We ran PET-OMat-S (machine-learned potential) on monoclinic Ba2BiSbO6 (ε_[100] = +3%, uniaxial) and found that its E_strain is 6.443 meV per atom and its uniaxial stress σ (positive in tension) is 4.225 GPa. When Mo2RuRh3Si2 (molybdenum ruthenium rhodium silicide) in I4mm is calculated with PET-OMat-S (machine-learned potential), the E_form is -0.47 eV per atom. We ran DFT-PBEsol on B1 Ga1 In1 P3 in P63mc and found that its lowest ω_opt(Γ) (< 0 if imaginary) is 39.29 cm^-1. When CrB-type niobium monoboride ((010) in-plane biaxial strain of +4.5%) is calculated with PET-OMat-S (machine-learned potential), the lowest ω_opt(Γ) (< 0 if imaginary) is 180.7 cm^-1. We ran DFT (r2SCAN) on Ag4TiTe4 (silver titanium telluride) in I-42m ((110) in-plane biaxial strain of -3%) and found that its out-of-plane strain normal to (110) is 2.825 %. When As1 Ca2 Mg2 P3 Sr2 in Cm is calculated with DD-r2SCANH, the calculated direct band gap is 2.398 eV. We ran DFT (LDA) on O6 Pt1 Sr2 Te1 in C2/m and found that its directional harmonic mean hole mass ⟨1/mh*⟩⁻¹ is 2.941 m0. When Mg2ZrN2 (magnesium zirconium nitride) in P-3m1 (ε_[0001] = -3%, uniaxial) is calculated with LDA (VWN), the electronic DOS in a window of about ±0.2 eV centered on the Fermi energy is 0.244 states/eV per atom. We ran SevenNet-0 (machine-learned potential) on Ca2PtAuP2 (calcium platinum gold phosphide) in P-6m2 ((001) in-plane biaxial strain of +3%) (remark: without LO-TO splitting) and found that its highest optical phonon frequency at Γ is 301 cm^-1. We ran DFT (r2SCAN) on Al2 Ga2 N3 P1 in P3m1 (cell parameters taken from In2Al2N3P) and found that its mean nearest-neighbour distance is 2.057 Å and its average distance from the Ga site to its first coordination shell is 2.168 Å. When hexagonal Mn3Ge in P63/mmc is calculated with DFT (r2SCAN), the electronic DOS in a window of about ±0.2 eV centered on the Fermi energy is 0.725 states/eV per atom, the spin polarisation near the Fermi level is -26.14 % and the maximum atom-resolved spin moment is 3.565 μB. When it is measured, the ordered moment is 2.2 μB (hexagonal, breathing kagome, for Mn, 10 K, polarized neutron diffraction). We ran DFT (r2SCAN) on Hf2 O8 Si1 Sn1 in C2/m and found that its mean distance d_avg of the 6 nearest atoms from the Hf site is 2.064 Å. We ran evGW@r2SCAN on Al4As3Bi in P-43m and found that its calculated bandgap is 1.28 eV. We ran hybrid DFT (HSE06) on CuAg3Si2Se6 in P1 (at 1 GPa) and found that its calculated bandgap is 1.61 eV. When Cs2SrCaCl6 in Fm-3m is calculated with DFT-PBEsol, the E_form is -2.33 eV per atom. When HfPtZnCu in I-4m2 is calculated with PET-MAD-S 1.6 (machine-learned potential) (remark: without LO-TO splitting), the highest optical phonon frequency at Γ is 207 cm^-1. We ran r2SCAN+D4 on Cs6 O1 Te2 in P-3m1 and found that its cell volume per atom is 42.4 Å³ per atom. When Ge1 Sb2 Se2 Te2 in R-3m ((10-10) in-plane biaxial strain of -2%) is calculated with DFT (r2SCAN), the cell parameter a is 4.197 Å, the lattice constant c is 37.63 Å, the crystal density is 6.462 g cm⁻³, the mean nearest-neighbour distance is 2.883 Å, the minimum first-shell distance around Se is 2.792 Å and the maximum distance from Se to its first-shell neighbors is 3.141 Å. When Al3 As1 N1 P1 in Imm2 ((001) in-plane biaxial strain of -1%) is calculated with PBEsol on HSE06 bands with spin–orbit coupling, the isotropically averaged electron mobility μe at 300 K is 1009 cm²/Vs and the electron mobility (strain-plane average, 300 K) is 851.8 cm²/Vs. When intermetallic TaCoNi in Imma is calculated with DFT-PBEsol, the bulk modulus B0 is 264 GPa. When La2Fe2Al2C (lanthanum iron aluminum carbide) in C2/m ((001) in-plane biaxial strain of +1.6%) is calculated with DFT (LDA), the electronic DOS in a window of about ±0.2 eV centered on the Fermi energy is 0.735 states/eV per atom, the E_strain is 4.591 meV per atom and the direction-averaged in-plane stress σip (positive for tension) is 2.536 GPa. We ran HSE12s on intermetallic BaRh2Sn in R-3m (ε_[0001] = +1.5%, uniaxial) and found that its electronic DOS in a window of about ±0.2 eV centered on the Fermi energy is 0.321 states/eV per atom, its mean magnitude of the group velocity on the Fermi surface is 6.517 10⁵ m/s, its E_strain is 1.260 meV per atom and its uniaxial stress σ (positive in tension) is 1.012 GPa. When LaZnSi in I-4m2 is calculated with DFT (r2SCAN), the crystal density is 5.747 g cm⁻³, the mean nearest-neighbour distance is 2.696 Å, the cell parameter a is 4.292 Å, the lattice constant c is 14.58 Å and the mean distance d_avg of the 3 nearest atoms from the Zn site is 2.467 Å. When As1 Nb1 P1 Ta1 in Pmm2 is calculated with SevenNet-l3i5 (machine-learned potential), the E_form is -0.77 eV per atom.